First-principles data

compound & symmetry & case & functional & remark & result & observed \\
\hline
BaIrGe & P4/nmm & (100) surface, 10.5 Å film & HSE & doubtful: it includes the strain energy of another functional's geometry & surface energy 0.79 J m⁻² & - \\
rhombohedral C1 Mn2 Zn1 & R$\bar{3}$m, rhombohedral & substitutional P on the C site, 1 of 7 replaced & HSE & doubtful & total spin magnetic moment of the cell 43.41 μ_B & - \\
Cu6Zn6In & C2/m & neutral Zn vacancy (site 3 of 3), 26-atom cell, from the pure elements & MS-B86bl & doubtful: it includes the strain energy of another functional's geometry & defect formation energy 1.01 eV & - \\
Ti2TaAl3 & Cmmm & (010) surface, 17.8 Å film & HISS & - & work function 4.06 eV & - \\
(110) Au$_{2}$BrCs$_{3}$ surface & P4/mmm, #123 & film 11.9 angstroms in thickness & HSE & - & conduction band minimum below the vacuum level 1.72 eV & - \\
ordered Sn$_{0.5}$Ge$_{2}$Si$_{0.5}$N$_{4}$ & F-43m, #216 & neutral O in an interstitial position (O$_\text{i}$), 28-atom supercell, referenced to the pure elements & LDA & doubtful: it includes the strain energy of another functional's geometry & defect formation energy -0.07 eV & - \\
FeMn$_{2}$Ni$_{7}$Pt$_{2}$ & Cmmm, #65 & neutral Fe-on-Pt antisite (Fe$_\text{Pt}$), 24-atom supercell, referenced to the pure elements & AM05 & doubtful: it includes the strain energy of another functional's geometry & defect formation energy 1.05 eV & - \\
michenerite (BiPdTe) & - & - & PET-OMAD-S (machine-learned potential) & - & atomic volume 24.6 A^3/atom & - \\
Pt$_{2}$Sc$_{3}$ & - & (10-10) slab, roughly 12 Å in thickness, outermost Pt sites occupied by Pd & r²SCAN & - & density of states N(E) averaged over approximately E$_{F}$ ± 0.2 eV 0.715 states/eV per atom & - \\
Co$_{2}$HfSi$_{2}$ & I4/mmm, #139 & substitutional Ir on the Hf site (Ir$_\text{Hf}$), Ir doping level: 11.1% & r²SCAN & - & unit cell dimension a 3.702 Å; c-axis lattice parameter 9.557 Å; avg. dopant–NN distance (16 neighbors) 2.984 Å; change in average atomic volume 0.210 % & - \\
(010) M-fergusonite lutetium niobate surface & - & film 16.2 angstroms in thickness & GGA-PBEsol & - & surface energy 1.34 J m⁻² & - \\
AgAu$_{3}$Cs$_{4}$ & Pmm2, #25 & substitutional Pd on the Ag site (Pd$_\text{Ag}$), 1 of 4 replaced & r²SCAN & - & calculated energy of the lowest unoccupied state relative to the highest occupied state 0.000 eV & - \\
C$_{5}$Nb$_{2}$Ta$_{2}$ & Cm, #8 & - & GGA-PBEsol & - & density of states N(E) averaged over approximately E$_{F}$ ± 0.4 eV 0.393 states/eV per atom; energy relative to the composition-weighted average of Ta$_{4}$C$_{5}$ and Nb$_{4}$C$_{5}$ in their I4/m forms 0.255 meV/atom & - \\
Mg$_{15}$Sc & P-6m2, #187 & neutral Mg vacancy (V$_\text{Mg}$) (site 5 of 5), calculated in a cell of 48 atoms & SCAN+rVV10 & - & density of states N(E) averaged over approximately E$_{F}$ ± 0.4 eV 0.472 states/eV per atom & - \\
(110) Fe$_{4}$RuV$_{5}$ surface & P4/mmm, #123 & film 8.1 angstroms in thickness & GGA-PBEsol & - & magnetic moment per atom 0.06 μB per atom & - \\
Cu$_{7}$NiZn$_{4}$ & P-1, #2 & neutral Zn vacancy (V$_\text{Zn}$) (site 2 of 2), 24-atom supercell, referenced to the pure elements & HSE & doubtful: it includes the strain energy of another functional's geometry & defect formation energy 1.12 eV & - \\
tetradymite-type Sb2SeTe2 & R-3m & - & HSE & - & calculated maximum bandgap in the neighbourhood of the Fermi energy 0.430 eV; calculated energy of the lowest unoccupied state relative to the highest occupied state 0.430 eV & band gap = 0.34 eV (296 K, optical transmission) \\
TiCo2Si & - & (110) film, about 8 Å thick & SOGGA & - & density of states N(E) averaged over approximately E$_{F}$ ± 0.2 eV 0.798 states/eV per atom; spin polarization near E$_{F}$ 0.29 % & - \\
(110) La$_{3}$MgY$_{2}$ surface & P4/mmm, #123 & film 10.3 angstroms in thickness & BLYP & - & calculated energy gap 0.00 eV & - \\
(11-20) AuBaGe surface & P-6m2, #187 & film 4.4 angstroms in thickness & r²SCAN+SOC & - & density of states N(E) averaged over approximately E$_{F}$ ± 0.2 eV 1.115 states/eV per atom & - \\
(001) Fe$_{2}$Ni$_{5}$Pt$_{2}$ surface & C2/m, #12 & film 12.5 angstroms in thickness & GGA-PBEsol & - & calculated energy gap 0.00 eV & - \\
(10-10) Br$_{6}$CrLiRb$_{2}$ surface & P-3m1, #164 & film 6.3 angstroms in thickness & PBEsol+DMFT & - & maximum dynamically screened moment of a d shell in the paramagnetic state 3.162 μ_B; highest instantaneous on-site magnetic moment of the d electrons 3.331 μ_B & - \\
W3MoSe2Te6 & P-6m2 & neutral Te-on-Se antisite, 36-atom cell, from the pure elements & r²SCAN & doubtful: it includes the strain energy of another functional's geometry & defect formation energy 0.67 eV & - \\
GaMoO$_{3}$ & C2/c, #15 & - & HSE & not the ground state & largest atomic spin magnetic moment 2.517 μ_B & - \\